DFT results

PET-OMAD-S (machine-learned potential) predicts that Ag₂InGaS₄ (I-4) has an average volume per atom of 22.4 Å^3/atom.
PBE gives In5PAs2Sb2 (R3m) an average volume per atom of 31.7 Å^3/atom.
LDA gives Sn2Si6C7Ge (P3m1) (+2.4% biaxial strain in the (0001) plane) an average volume per atom of 13.1 Å^3/atom.
MACE-MPA-0 (machine-learned potential) gives NiRu2Al3 (P-3m1) an average volume per atom of 13.1 Å^3/atom.
PBE+D3(BJ) predicts that Al₃B₃N₄Sb₂ (Amm2) has an average volume per atom of 16.1 Å^3/atom.
PBE predicts that GaAl2PAs2 (P3m1) has an average volume per atom of 22.8 Å^3/atom.
PET-MAD-S 1.6 (machine-learned potential) predicts that ordered Ge₀.₇₅Si₀.₂₅ (C2/m) has an average volume per atom of 22.1 Å^3/atom.
PBE predicts that Bi₂TaPO₈ (Cm) has an average volume per atom of 12.6 Å^3/atom.
PET-OMat-S (machine-learned potential) predicts that Sr₂Tl₂NP (Pmmm) (at 1 GPa) has an average volume per atom of 28.3 Å^3/atom.
PBEsol gives Fe₅Co₂Pt₂Ni (P4/mmm) (-1% uniaxial strain along [110]) an average volume per atom of 11.9 Å^3/atom.
PBE gives rock-salt AlSb an average volume per atom of 24.1 Å^3/atom. Experimentally, AlSb (F-43m) has a volume of 28.86 Å³/atom (diffraction).
PET-OMat-S (machine-learned potential) predicts that ScRuAl₂O₆ (R3) has an average volume per atom of 10.0 Å^3/atom.
PET-OMat-S (machine-learned potential) predicts that ordered HgS₀.₅Te₀.₅ (P3m1) (+2% uniaxial strain along [0001]) has an average volume per atom of 32.2 Å^3/atom.
GFN1-xTB (tight binding) gives Ti₄MoN₅ (C2/m) (-1% biaxial strain in the (001) plane) an average volume per atom of 9.2 Å^3/atom.
PET-OMat-S (machine-learned potential) predicts that cubic PbZrO₃ (Pm-3m) has an average volume per atom of 14.7 Å^3/atom. In experiments on PbZrO3 (Pbam), the volume is 14.27 Å³/atom (100 K, diffraction).
r2SCAN predicts that Cd6SeTe5 (Cmmm) has an average volume per atom of 27.4 Å^3/atom.
r2SCAN gives ordered Ge₀.₅Si₀.₅O₂ (P321) (+2% biaxial strain in the (0001) plane) an average volume per atom of 17.3 Å^3/atom.
PET-OMat-S (machine-learned potential) predicts that NbTiV₂Si₄ (Pmmm) (-1% biaxial strain in the (010) plane) has an average volume per atom of 14.1 Å^3/atom.
MACE-MPA-0 (machine-learned potential) gives Hg₂Mn₃O₅ (I4/mmm) an average volume per atom of 15.5 Å^3/atom.
optB88-vdW predicts that Mo has an average volume per atom of 15.8 Å^3/atom. In experiments on it, the volume is 15.57 Å³/atom (diffraction).
PET-OMat-S (machine-learned potential) predicts that LiAgIn2S4 (I-4) has an average volume per atom of 24.3 Å^3/atom.
PET-OMat-S (machine-learned potential) predicts that WBC (P-6m2) has an average volume per atom of 9.5 Å^3/atom.
PBE predicts that VTaC₂ (R-3m) (+2% biaxial strain in the (10-10) plane) has an average volume per atom of 10.5 Å^3/atom.
PBE predicts that Ti₃Zn (Pm-3m) has an average volume per atom of 16.3 Å^3/atom.